When CuAl2-type NiZr$_{2}$ is calculated with r2SCAN meta-GGA, the volume per atom is 18.3 Å³/atom. In experiments on it, the volume is 18.47 Å³/atom (diffraction). We ran r2SCAN meta-GGA on Hf4NiCu in I422 and found that its volume per atom is 18.0 Å³/atom. When B$_{2}$Ir$_{5}$Zr$_{3}$ in P4/mbm is calculated with DFT (PBE), the volume per atom is 14.8 Å³/atom. When BaTcO3 in P63/mmc is calculated with r2SCAN meta-GGA, the volume per atom is 14.9 Å³/atom.